## InLi3Se2 (Cmme, no. 67)
revPBE+D3(BJ) results
remark: doubtful: it includes the strain energy of another functional's geometry
enthalpy of formation: -0.60 eV/atom

## ReMoS4, sheet, uniaxial strain of -0.8% in the sheet plane, transverse to the shortest primitive vector
PBE+rVV10L results
density of electronic states g(E) within roughly 0.2 eV on either side of the Fermi level: 0.503 states/eV per atom

## silver indium tungsten oxide (AgInW2O8) (I-4, no. 82)
DFT-LDA results
remark: doubtful: it includes the strain energy of another functional's geometry
enthalpy of formation: -1.97 eV/atom

## ZrRh3B2 (P6/mmm, no. 191)
SevenNet-l3i5 (machine-learned potential) results
remark: without LO-TO splitting
highest-frequency Γ mode without LO–TO splitting: 575 1/cm

## Hf3Si3N8 (R3)
SevenNet-l3i5 (machine-learned potential) results
enthalpy of formation: -1.20 eV/atom

## In5Sb4Bi (Imm2, no. 44), +1.5% (001) biaxial strain
GGA-PBEsol results
lattice constant a: 4.728 angstrom
b: 23.55 angstrom
c: 6.423 angstrom
ρ_calc: 5.900 g/cm3
average distance from each atom to its closest neighbor: 2.844 angstrom
shortest In nearest-neighbour distance: 2.835 angstrom

## Mg2PBr (R3m, no. 160), -2% (11-20) biaxial strain
HSE06@PBE results
calculated energy gap: 1.08 eV

## Ca2AgSn (Amm2, no. 38), uniaxial strain ε = -0.8% along [001]
GGA-PBE results
mean atomic volume: 28.1 Å^3/atom

## Mg3Hg3Zn2S8 (C2/m)
r²SCAN results
mean atomic volume: 20.7 Å^3/atom

## In2Ga3AlSb6 (P3m1, no. 156)
PBE+D3(BJ) results
remark: doubtful
single-crystal elastic constant C44: 22.21 GPa
Poisson's ratio νH in the Hill approximation: 0.306
empirically estimated Vickers hardness: 3.163 GPa
vL (polycrystal): 3.768 km/s
polycrystalline transverse sound velocity: 1.993 km/s
Debye temperature ΘD from the average sound velocity: 210.3 K

## ordered GaP0.5As0.5 (P3m1, no. 156)
GFN1-xTB (tight binding) results
mean atomic volume: 23.2 Å^3/atom

## Ga8SnGeO16 (P-1), -3% biaxial strain in the (010) plane, other dimensions held
r²SCAN results
calculated smallest direct gap: 3.394 eV

## Au5Sn (R32, no. 155), +1.5% biaxial strain in (0001), no Poisson relaxation
r²SCAN results
density of electronic states g(E) within roughly 0.2 eV on either side of the Fermi level: 0.281 states/eV per atom

## HgMgSeTe (P4/mmm, no. 123)
GGA-PBEsol results
enthalpy of formation: -0.54 eV/atom

## GeBiSbTe4, sheet, in-plane εxx = εyy = +2%
PET-OMAD-S (machine-learned potential) results
frequency of the lowest Γ-point optical mode (negative values denote imaginary frequencies): 30.89 1/cm

## TaW2 (Fmmm), +2.4% biaxial strain in the (001) plane
GGA-PBE results
frequency of the lowest Γ-point optical mode (negative values denote imaginary frequencies): 121.3 1/cm

## trigonal Se (P3221), -2.25% uniaxial strain along [11-20]
GLLB-SC results
conduction-band effective mass: 0.22 m_e

## RbSr3AsSe2 (P4/mmm)
vdW-DF-cx results
enthalpy of formation: -1.44 eV/atom

## Fe4CoPt5 (P4/mmm, no. 123), uniaxial strain ε = -2.25% along [100]
GGA-PBEsol results
mean atomic volume: 13.2 Å^3/atom

## VPt2Si3 (Pmc21), +2% biaxial strain in the (001) plane
DFT-LDA results
mean atomic volume: 14.3 Å^3/atom

## ordered PtGe0.25Si0.75 (R3m, no. 160)
WC results
density of electronic states g(E) within roughly 0.2 eV on either side of the Fermi level: 0.235 states/eV per atom

## KLaRuO4 (I4mm, no. 107), +4.5% (001) biaxial strain
GGA-PBEsol results
εzz (z normal to the (001) plane): -2.566 %

## ordered Hf0.4Ti0.6O2 (R-3m, no. 166), under an applied pressure of 15 GPa
PBE+U results
calculated energy gap: 2.35 eV

## CaMg2 (I4/mmm)
DFT-LDA results
mean atomic volume: 26.3 Å^3/atom
experimental value: CaMg2 (P63/mmc): volume = 28.74 Å³/atom (293 K, diffraction)